First-principles data

tetragonal LaOBr in P4/nmm was studied in HSE06, where its theoretical least direct gap equals 5.30 eV. As measured, it has an optical gap of 5.35 eV (powder, diffuse reflectance edge).
rhombohedral mercury indium selenide HgIn2Se3 in R3m was studied in HSE06, where its theoretical least direct gap equals 0.07 eV.
orthorhombic TiLaO3 was studied in r2SCANh, where its theoretical least direct gap equals 1.38 eV, its density equals 6.26 g/cm³ and its energy above competing phases equals -43 meV/atom. As measured, it has a band gap of 0.2 eV (300 K, optical conductivity).
Cd2Ge2AsP3 in C2 was studied in HSE06, where its theoretical least direct gap equals 1.35 eV, its theoretical band gap with spin-orbit coupling equals 1.33 eV, its density equals 4.82 g/cm³ and its energy above competing phases equals 4 meV/atom.